Sc4CuAg3 [P4/mmm] was studied in DFT-r2SCAN (remark: metallic, and in good metals electrons carry most of the heat), where its K/μ equals 2.49, its longitudinal sound velocity equals 4.76 km s⁻¹, its transverse acoustic velocity equals 2.43 km s⁻¹, its v_m equals 2.73 km s⁻¹, its T_D equals 303 K and its amorphous limit of the lattice thermal conductivity equals 0.75 W/m-K. Within r2SCAN+U, SrNi2V2O8·2H2O [C2/m] is found to have a net magnetization of 0.00 μB/atom. BaLaAl2Ge [Cmcm] was studied in DFT-r2SCAN, where its bulk modulus K equals 38 GPa. Within DFT-r2SCAN, Hf3TaRu2 [P4/mmm] is found to have a C11 of 342 GPa, a C12 of 104 GPa, a C13 of 119 GPa, a C33 of 269 GPa, a C44 of 92.5 GPa and a C66 of 77.0 GPa. Ti2Co3Sn [P-3m1] was studied in DFT-r2SCAN, where its average Bader volume per Ti atom equals 9.8 Å3, its average Bader volume per Co atom equals 15.0 Å3 and its average Bader volume per Sn atom equals 17.8 Å3. Measurements on Mo6Ni6C (Fd-3m) find a Debye temperature of 504 K (calorimetric, T^3 term of low-temperature specific heat). Mo6Ni6C [Fd-3m] was studied in DFT-r2SCAN (remark: metallic, and in good metals electrons carry most of the heat), where its K/μ equals 2.16, its longitudinal sound velocity equals 6.81 km s⁻¹, its transverse acoustic velocity equals 3.64 km s⁻¹, its v_m equals 4.07 km s⁻¹, its T_D equals 526 K and its amorphous limit of the lattice thermal conductivity equals 1.5 W/m-K. TlMgAsO4·6H2O [Pmn21] was studied in r2SCAN+rVV10 shifted to the HSE06 gap, where its refractive index for 589 nm light polarised parallel to the a-axis equals 1.64, its index of refraction for b-polarized light (589 nm) equals 1.65 and its n_c(589 nm) equals 1.65. Within DFT-r2SCAN, Ca3Au4In2 [C2/m] is found to have a product of resistivity and electron mean free path along the least favourable axis of 31.5 ×10⁻¹⁶ Ω m².